{"formula": "CsRbAu6Se4", "sg": "Cm", "xc": "DFT (r2SCAN)", "volume per atom [A^3/atom]": 25.8}
{"formula": "orthorhombic NiLa2P", "sg": "Pnma", "xc": "HSE12", "volume per atom [A^3/atom]": 23.6}
{"formula": "hexagonal NaYO2", "sg": "P63/mmc", "xc": "MACE-MPA-0 (machine-learned potential)", "volume per atom [A^3/atom]": 17.4, "expt.": "NaYO2 (C2/c): volume 13.62 Å³/atom (diffraction)"}
{"formula": "tetragonal Zn3Ti2Hf", "sg": "P4/mmm", "xc": "PET-OMat-S (machine-learned potential)", "volume per atom [A^3/atom]": 16.4}
{"formula": "Nb3AlN2", "sg": "P63/mmc", "xc": "SevenNet-0 (machine-learned potential)", "volume per atom [A^3/atom]": 13.3}
{"formula": "orthorhombic ordered Ga0.8Al0.2As0.6Sb0.4", "sg": "Imm2", "xc": "hybrid DFT (HSE06)", "volume per atom [A^3/atom]": 25.2}
{"formula": "V2PdAuS4", "sg": "P312", "xc": "PET-MAD-S 1.6 (machine-learned potential)", "volume per atom [A^3/atom]": 16.4}
{"formula": "Cs2PbF2Br4", "sg": "I4/mmm", "xc": "PBEsol+D3", "volume per atom [A^3/atom]": 31.9}
{"formula": "orthorhombic ordered InP0.2Sb0.8", "sg": "Cmmm", "case": "at 3 GPa", "xc": "DFT (r2SCAN)", "volume per atom [A^3/atom]": 25.8}
{"formula": "rhombohedral CdSiO3 (cadmium metasilicate)", "sg": "R-3", "xc": "SevenNet-0 (machine-learned potential)", "volume per atom [A^3/atom]": 10.7, "expt.": "CdSiO3 (P21/c): volume 12.62 Å³/atom (293 K, diffraction)"}
{"formula": "wurtzite ZnTe", "sg": "P63mc", "xc": "DFT (LDA)", "volume per atom [A^3/atom]": 27.9, "expt.": "volume 27.59 Å³/atom (diffraction)"}
{"formula": "tetragonal AlCs2H4F", "sg": "P4/mmm", "xc": "DFT (r2SCAN)", "volume per atom [A^3/atom]": 20.1}
{"formula": "monoclinic Te4As3PS2", "sg": "Cm", "xc": "rVV10", "volume per atom [A^3/atom]": 26.8}
{"formula": "rhombohedral Sb4S3", "sg": "R-3m", "case": "+2% biaxial strain in the (0001) plane", "xc": "DFT (LDA)", "volume per atom [A^3/atom]": 25.3}
{"formula": "tetragonal In3ZnPt4Y2", "sg": "P-4m2", "xc": "DFT (PBEsol)", "volume per atom [A^3/atom]": 20.2}
{"formula": "tetragonal V5S4", "sg": "I4/m", "xc": "DFT (r2SCAN)", "volume per atom [A^3/atom]": 14.1, "expt.": "volume 14.47 Å³/atom (diffraction)"}
{"formula": "monoclinic PtNi4Co3", "sg": "P2/m", "xc": "DFT (PBEsol)", "volume per atom [A^3/atom]": 11.1}
{"formula": "cubic CsMgF3 (caesium magnesium fluoride)", "sg": "Pm-3m", "case": "started as P4/mbm", "xc": "DFT (r2SCAN)", "volume per atom [A^3/atom]": 14.8}
{"formula": "K2PdTe2", "sg": "Cmc21", "xc": "DFT (PBEsol)", "volume per atom [A^3/atom]": 32.8}
{"formula": "Co6Ta7 mu phase", "case": "-1% biaxial strain in the (0001) plane", "xc": "DFT (PBEsol)", "volume per atom [A^3/atom]": 13.7}
{"formula": "orthorhombic Ag2PbGeO4", "sg": "I222", "xc": "DFT (PBEsol)", "volume per atom [A^3/atom]": 14.5}
{"formula": "orthorhombic ordered LaAu2ZnAl0.5Ga0.5", "sg": "C222", "xc": "DFT (PBEsol)", "volume per atom [A^3/atom]": 20.5}
{"formula": "trigonal Pt4VSi5", "sg": "P3m1", "case": "+2.4% biaxial strain in the (0001) plane", "xc": "SCAN+rVV10", "volume per atom [A^3/atom]": 16.2}
{"formula": "triclinic GaHg2AgSe2S2", "sg": "P1", "xc": "PET-OMAD-S (machine-learned potential)", "volume per atom [A^3/atom]": 24.7}